Formula; Space group; Case; Method; Remark; Result; experiment
MnP-type PdGe; Pnma; -; r²SCAN0; -; average volume per atom 16 Å³/atom; volume 15.75 Å³/atom (diffraction)
cubic Rb2TeBr6; -; -; optB86b-vdW; -; lattice parameter along the a axis 10.725 Å; a = 10.774 Å (synchrotron powder X-ray diffraction)
YAlO3; Pnma; -; PBEsol, Reuss's bound at 300 K, on the crystal relaxed again in that; -; incompressibility 195 GPa; bulk modulus 192 GPa (GdFeO3-type perovskite, isothermal, from high-pressure compression)
AlCaLiF6; P-31c, No. 163; -; BLYP; -; enthalpy of formation -3.7 eV per atom; -
monazite-type SrSeO4; -; -; BEEF-vdW; -; "lattice parameter along the a axis 7.023 Å; b 7.530 Å; c lattice constant 8.830 Å; β angle 126.66 deg"; b = 7.34 Å (single crystal, single-crystal X-ray diffraction, on the paper's own axes)
scheelite-type WPbO4; -; -; AM05; -; "lattice parameter along the a axis 5.482 Å; c lattice constant 12.049 Å"; a = 5.44, c = 12.01 Å (tetragonal)
NiDySb; F-43m, No. 216; with r2SCAN cell and atomic positions; r²SCAN with independent particles and HSE06's gap, where absorption reaches 1 per μm; "by direct transitions alone, 1.09 eV above the indirect gap; 4f levels left out"; computed optical bandgap 1.54 eV; band gap 0.13 eV (quoted experiment)
orthorhombic GeS; Pnma, No. 62; -; MS2; -; "lattice parameter along the a axis 10.452 Å; b 3.622 Å; c lattice constant 4.351 Å"; a = 10.47, b = 3.641, c = 4.297 Å (diffraction, on the paper's own axes)
FeAl2O4; Fd-3m; -; AM05; -; "orientation-averaged shear modulus G 79.7 GPa; aggregate Young's modulus 211 GPa; Poisson's ratio (polycrystalline average) 0.320; elastic modulus C11 266 GPa; elastic modulus C12 159 GPa; elastic modulus C13 159 GPa"; shear modulus 84 GPa (hercynite spinel), Poisson's ratio 0.324 (spinel, 298 K, Hill average from single-crystal constants, ultrasonic pulse), C11 266 GPa (hercynite, spinel, single crystal, 298 K), C12 182.5 GPa (single crystal, MHz ultrasonics)
pseudowollastonite-type SrSiO3; -; -; r²SCAN+D3; -; average volume per atom 15 Å³/atom; volume 14.87 Å³/atom (293 K, diffraction)
alpha-SnSe; Pnma, No. 62; -; HSE06+D3; -; "elastic modulus C33 50.4 GPa; elastic modulus C44 49.8 GPa; elastic modulus C66 27.7 GPa"; -
Heusler SnVFe2; -; -; PBE; -; average volume per atom 14 Å³/atom; volume 13.23 Å³/atom (diffraction)
CdI2-type ZrSe2; -; -; revPBE; it relaxed far from the starting structure; enthalpy of formation -1.3 eV per atom; -
chalcopyrite InCuTe2; -; -; LAK; -; "lattice parameter along the a axis 6.367 Å; c lattice constant 12.738 Å"; a = 6.179, c = 12.36 Å (tetragonal)
spinel WNa2O4; -; -; PBE; -; static k value 6; static permittivity 5.6 (ceramic, microwave frequency)
α-Bi2O3; P21/c; -; vdW-DF-cx; -; "sound velocity, longitudinal 3.45 km/s; shear sound velocity 1.85 km/s; Debye temp. 240 K"; Debye temperature 316 K (α)